First-principles data

## O5Ta2 (No. 59)
DFT-PBEsol results
volume per atom: 13.8 Å^3/atom
measured: O5Ta2 (Pmmm): volume = 12.73 Å³/atom (diffraction)

## B-Nb2O5 (C2/c)
DFT-PBE results
volume per atom: 12.4 Å^3/atom
measured: volume = 11.91 Å³/atom (diffraction)